First-principles data

compound & symmetry & case & method & remark & result & experiment \\
\hline
zincblende Si$_{0.5}$Ge$_{0.5}$ & - & - & GGA-PBE & - & formation energy from the elements 0.03 eV per atom & - \\
RhCo2CuAl2 & P-4m2 & - & PET-OMat-S (machine-learned potential) & - & lowest Γ-point phonon frequency excluding acoustic modes (imaginary reported as negative) -115.0 cm⁻¹ & - \\
V$_2$Te$_3$ (vanadium telluride) & R$\bar{3}$, #148 & - & GGA-PBE & - & density ρ 6.441 g/cm³; nearest-neighbor distance averaged over all atoms 2.752 Å; lattice constant a 6.849 Å; c 18.45 Å; average distance from the V site to its 6 nearest neighbors 2.762 Å & - \\
WMoS$_2$Se$_2$ & P$\bar{6}$m2, #187 & (0001) biaxial strain, ε = -3% & PBE+D3(BJ) & - & lattice constant a 3.115 Å; c 12.59 Å; density ρ 7.875 g/cm³; nearest-neighbor distance averaged over all atoms 2.451 Å; shortest S nearest-neighbour distance 2.400 Å; distance from S to its farthest first-shell neighbor 2.400 Å & - \\
VS$_2$ (vanadium sulfide) & P$\bar{3}$m1, #164 & (0001) biaxial strain, ε = +1.2% & LDA & - & lowest Γ-point phonon frequency excluding acoustic modes (imaginary reported as negative) 264.7 cm⁻¹ & - \\
In-Sn compound InSn$_3$ & Fm$\bar{3}$m, #225 & -0.8% [111] uniaxial strain & MACE-MPA-0 (machine-learned potential) & - & average volume per atom 27.4 Å^3/atom & - \\
Li-Na-Bi compound Li$_2$NaBi & Fm$\bar{3}$m, #225 & - & GGA-PBEsol & - & average volume per atom 21.0 Å^3/atom & - \\
W-Mo compound WMo$_2$ & Fmmm, #69 & (001) biaxial strain, ε = +0.75% & GGA-PBE & - & lowest Γ-point phonon frequency excluding acoustic modes (imaginary reported as negative) 128.1 cm⁻¹ & - \\
ZnSiO$_3$ & C2/m, #12 & +1% [010] uniaxial strain & GGA-PBE & - & lowest Γ-point phonon frequency excluding acoustic modes (imaginary reported as negative) 100.8 cm⁻¹ & - \\
GeSe & - & sheet, on the lattice of GeS & LDA & - & lowest Γ-point phonon frequency excluding acoustic modes (imaginary reported as negative) 67.77 cm⁻¹ & - \\
Ba3Sn2 & P43212 & +1% uniaxial strain along [001], other dimensions held & r²SCAN & - & E$_{strain}$ 0.465 meV/atom; σ (uniaxial, tension positive) 0.522 GPa & - \\
NaC & I41/acd & - & HSE06@PBE & - & calculated minimum direct band gap 4.722 eV & - \\
Mg2HfSnO6 & I4/m & - & HSE06@PBE & - & calculated minimum direct band gap 3.739 eV & - \\
Ca-Mg-Y compound CaMg$_4$Y & P$\bar{6}$m2, #187 & (0001) biaxial strain, ε = +1.6% & WC & - & average volume per atom 26.8 Å^3/atom & - \\
Li$_7$NbAs$_4$ (lithium niobium arsenide) & C2/c, #15 & - & HSE06 & - & calculated bandgap energy 2.01 eV & - \\
HfWTi$_2$O$_8$ (hafnium tungsten titanium oxide) & Pm, #6 & - & r2SCAN+rVV10 & - & calculated bandgap energy 0.00 eV & - \\
HfTiN2 & P-6m2 & -1% biaxial strain in the (10-10) plane & CHGNet 0.3.0 (machine-learned potential) & - & average volume per atom 10.9 Å^3/atom & - \\
Ag6Cl5I & Cmmm & - & GGA-PBE & - & electron effective mass 0.24 m_e & - \\
SrAl$_2$HfO$_6$ (strontium aluminum hafnium oxide) & P$\bar{3}$m1, #164 & - & LDA & - & reciprocal of the direction-averaged inverse hole effective mass 1.430 m_e & - \\
Hf-W-Al compound HfWAl & P$\bar{6}$m2, #187 & - & PET-OMat-S (machine-learned potential) & - & average volume per atom 17.9 Å^3/atom & - \\
vacancy-ordered double perovskite Cs$_2$TeCl$_6$ & - & - & GGA-PBEsol & without LO-TO splitting & maximum zone-center phonon frequency (no LO-TO splitting) 281 cm⁻¹ & highest zone-centre phonon = 286 cm⁻¹ (powder, Raman) \\
tetragonal HfO$_2$ & - & (001) biaxial strain, ε = +0.75% & GGA-PBE & - & lowest Γ-point phonon frequency excluding acoustic modes (imaginary reported as negative) -56.70 cm⁻¹ & - \\
Ta$_4$V$_2$C$_3$N$_3$ & P$\bar{6}$2m, #189 & - & SevenNet-l3i5 (machine-learned potential) & - & formation energy from the elements -0.65 eV per atom & - \\
ordered MoS$_{1.25}$Se$_{0.75}$ & Cm, #8 & - & GGA-PBE & doubtful: it includes the strain energy of another functional's geometry & formation energy from the elements -0.88 eV per atom & - \\